Computed values

When EuPdIn2 (space group Cmcm) is calculated with DFT-r2SCAN, the highest magnetic moment on any atom is 6.80 μB, the μ_0M_s is 0.88 T, the Fermi-level spin polarization magnitude is 43 % and the ferromagnetic stabilization energy relative to the lowest competing magnetic order is 6 meV per magnetic atom.

When GdLu3O6 (space group R3) is calculated with DFT-r2SCAN (remark: the magnetic order is undecided), the highest magnetic moment on any atom is 6.84 μB, the μ_0M_s is 0.58 T and the ferromagnetic stabilization energy relative to the lowest competing magnetic order is 0.0 meV per magnetic atom.

We ran DFT-r2SCAN on rutile vanadium dioxide (space group P42/mnm) and found that its highest magnetic moment on any atom is 0.89 μB, its μ_0M_s is 0.40 T, its Fermi-level spin polarization magnitude is 100 % and its ferromagnetic stabilization energy relative to the lowest competing magnetic order is 20 meV per magnetic atom.

When Co17Al15 (space group P4/mmm) is calculated with DFT-r2SCAN, the highest magnetic moment on any atom is 2.18 μB, the μ_0M_s is 0.00 T, the Fermi-level spin polarization magnitude is 0.00 % and the ferromagnetic stabilization energy relative to the lowest competing magnetic order is -5 meV per magnetic atom.

When V5Mn7Fe4 (space group P-43m) is calculated with DFT-r2SCAN, the highest magnetic moment on any atom is 3.56 μB, the μ_0M_s is 1.20 T and the Fermi-level spin polarization magnitude is 34 %.

We ran r2SCAN+U on CuNb2O6 (copper niobate) (space group Pbcn) and found that its highest magnetic moment on any atom is 0.74 μB, its μ_0M_s is 0.00 T and its ferromagnetic stabilization energy relative to the lowest competing magnetic order is -3 meV per magnetic atom.

When MgSc3N4 (space group Pm-3m) is calculated with DFT-r2SCAN, the highest magnetic moment on any atom is 0.20 μB, the μ_0M_s is 0.08 T, the Fermi-level spin polarization magnitude is 64 % and the ferromagnetic stabilization energy relative to the lowest competing magnetic order is 6 meV per magnetic atom.

We ran r2SCAN+U on MgTiO2 (space group C2/m) and found that its highest magnetic moment on any atom is 1.16 μB, its μ_0M_s is 0.00 T and its ferromagnetic stabilization energy relative to the lowest competing magnetic order is -191 meV per magnetic atom.

We ran DFT-r2SCAN on FePd3 (space group R-3m) and found that its highest magnetic moment on any atom is 3.57 μB, its μ_0M_s is 0.88 T, its Fermi-level spin polarization magnitude is 51 % and its ferromagnetic stabilization energy relative to the lowest competing magnetic order is 82 meV per magnetic atom. In the lab, FePd3 (AuCu3 type, Pm-3m) shows an ordered moment of 2.73 μB (for Fe, literature value, atomic order possibly incomplete). In the lab, FePd3 (Pm-3m) shows a saturation moment per atom of 1.09 μB (experimental moment per formula unit).

When YBiNi2O7 (space group Imma) is calculated with r2SCAN+U, the highest magnetic moment on any atom is 1.27 μB, the μ_0M_s is 0.17 T, the Fermi-level spin polarization magnitude is 51 % and the ferromagnetic stabilization energy relative to the lowest competing magnetic order is 40 meV per magnetic atom.

We ran r2SCAN+U on Mg30ZnCrO32 (space group P4/mmm) (remark: the magnetic order is undecided) and found that its highest magnetic moment on any atom is 3.16 μB, its μ_0M_s is 0.08 T and its ferromagnetic stabilization energy relative to the lowest competing magnetic order is 0.0 meV per magnetic atom.

When Bi2CuFeO6 (space group R3) is calculated with r2SCAN+U, the highest magnetic moment on any atom is 3.77 μB, the μ_0M_s is 0.29 T and the ferromagnetic stabilization energy relative to the lowest competing magnetic order is -198 meV per magnetic atom.